Simulation summary

DD-r2SCANH with spin-orbit coupling gives TiSn2O4 [P42/mbc] a theoretical band gap of 2.13 eV. In experiments on it, the band gap is 1.5 eV (powder, surface photovoltage spectroscopy). HSE06 gives Rb3Lu3Te2S4 [P-3m1] a theoretical band gap of 1.21 eV. PBE gives NaBrF2 [#166] a theoretical band gap of 1.64 eV. r2SCAN+rVV10 gives RbY2SbS5 [#14] a theoretical band gap of 1.92 eV.